{"formula": "Co2ZrSi2", "sg": "I4/mmm", "xc": "PBEsol", "volume [Å³/atom]": 13.2}
{"formula": "As1 Bi1 Se2 Te1", "sg": "No. 160", "xc": "PBE+D3(BJ)", "remark": "without LO-TO splitting", "highest zone-center phonon frequency [cm-1]": 198}
{"formula": "SiO2 (silicon dioxide)", "sg": "No. 82", "case": "biaxially strained by +1.5% in the (110) plane", "xc": "PET-OMAD-S (machine-learned potential)", "volume [Å³/atom]": 16.7, "lab value": "unstrained SiO2 (P3121): volume = 12.58 Å³/atom (diffraction)"}
{"formula": "ordered W0.5Mo0.5O3", "sg": "No. 25", "case": "+2.4% biaxial strain parallel to (001), zero out-of-plane strain", "xc": "PBE", "remark": "doubtful", "energy relative to the unstrained cell [meV/atom]": 23.17}
{"formula": "MgZnHfSnO6", "sg": "R3", "case": "+1.2% uniaxial strain along [0001]", "xc": "PBEsol", "volume [Å³/atom]": 11.4}
{"formula": "cubic perovskite TlGeI3", "xc": "LDA", "calculated band gap [eV]": 0.32}
{"formula": "Co1 Ge1 Ti1", "sg": "No. 189", "xc": "PBEsol", "formation energy [eV/atom]": -0.67}
{"formula": "Hg1 Li1 Mg1 Pd1", "sg": "No. 216", "xc": "PET-OMat-S (machine-learned potential)", "formation energy [eV/atom]": -0.45}
{"formula": "Na2ClBr", "sg": "R-3m", "xc": "PBEsol", "density [g/cm³]": 2.803, "mean distance to the nearest neighbour [Å]": 2.856, "lattice constant a [Å]": 4.072, "lattice constant c [Å]": 19.97, "mean distance from the Na site to its 6 nearest neighbours [Å]": 2.881}
{"formula": "spinel cadmium chromium sulfide", "sg": "No. 227", "case": "+1% biaxial strain parallel to (001), zero out-of-plane strain", "xc": "r2SCAN", "largest spin moment on one atom [μB]": 2.826, "energy relative to the unstrained cell [meV/atom]": 2.302, "mean in-plane stress, positive in tension [GPa]": 1.858, "lab value": "unstrained CdCr2S4 (normal cubic spinel, Fd-3m): ordered moment = 3 μB (single crystal, for Cr, 2 K, SQUID magnetometry)"}
{"formula": "Al1 Ga1 O4 Zn1", "sg": "No. 74", "case": "biaxially strained by +3% in the (100) plane", "xc": "PET-OMat-S+D3(BJ) (machine-learned potential)", "energy relative to the unstrained cell [meV/atom]": 20.68, "mean in-plane stress, positive in tension [GPa]": 10.50}
{"formula": "Y2ScInN4", "sg": "R-3m", "xc": "LDA", "static dielectric constant": 51.1}
{"formula": "Al2 Cd1 Hf1 O6", "sg": "No. 164", "case": "biaxially strained by +1.5% in the (0001) plane", "xc": "LDA", "calculated band gap [eV]": 1.69}
{"formula": "C1 Hf1 N2 V2", "sg": "No. 156", "xc": "vdW-DF-cx", "density of states within about 0.2 eV of the Fermi level [states/eV per atom]": 0.594}
{"formula": "rhombohedral BFO", "sg": "No. 161", "case": "at 4 gigapascals", "xc": "PBE", "largest spin moment on one atom [μB]": 3.488, "lab value": "BiFeO3 (R3c): ordered moment = 3.9 μB (for Fe, give or take 0.2, including the spin that spreads onto neighbouring oxygen, at 5 K, by inelastic neutron scattering, on a single crystal)"}
{"formula": "Pb1 S1 Se1 Sn1", "sg": "No. 123", "case": "uniaxially strained by +2% along [110]", "xc": "PET-OMat-S (machine-learned potential)", "energy relative to the unstrained cell [meV/atom]": 3.561, "uniaxial stress, positive in tension [GPa]": 2.014}